Computed values

tetragonal In3BN2P2 (P-4m2, #115) (biaxially strained by -1.5% in the (001) plane) was studied in r2SCAN, where its volume equals 16.5 Å³/atom. Within PBEsol, rhombohedral tungsten diboride (WB2) (R-3m, #166) is found to have a volume of 9.1 Å³/atom. Experiment gives WB2 (P6/mmm) a volume of 8.03 Å³/atom (diffraction). Within rVV10+SOC, trigonal BaGe2Te3 (P-3m1, #164) is found to have a volume of 33.3 Å³/atom. Within r2SCAN, triclinic ZnInGaTe2S2 (P1, #1) is found to have a volume of 27.3 Å³/atom. TiIrRhIn (I-4m2) was studied in r2SCAN, where its volume equals 15.6 Å³/atom. tetragonal Cs2TiBr5I (I4mm, #107) (biaxially strained by +1% in the (110) plane) was studied in PBEsol, where its volume equals 35.1 Å³/atom. trigonal MgCdSSe (P3m1, #156) (at 4 GPa) was studied in HSE06, where its volume equals 24.1 Å³/atom. Within GFN1-xTB (tight binding), rhombohedral Ga3Al2P4As (R3m, #160) is found to have a volume of 22.1 Å³/atom. Within TPSS, zinc-blende indium(III) antimonide (F-43m, #216) (biaxially strained by +4.5% in the (111) plane) is found to have a volume of 38.2 Å³/atom. As measured, unstrained InSb (F-43m) has a volume of 33.98 Å³/atom (diffraction). Within r²SCAN+rVV10, tetragonal ZrTaNbRu3 (P4mm, #99) is found to have a volume of 16.2 Å³/atom. wurtzite BP (P63mc) (+1% uniaxial strain along [11-20]) was studied in GFN1-xTB (tight binding), where its volume equals 12.1 Å³/atom. As measured, unstrained BP (F-43m) has a volume of 11.68 Å³/atom (diffraction). CaAl2Si2 (P63/mmc) was studied in PET-OMAD-S (machine-learned potential), where its volume equals 20.6 Å³/atom. Measurements on CaAl2Si2 (P-3m1) find a volume of 21.11 Å³/atom (diffraction).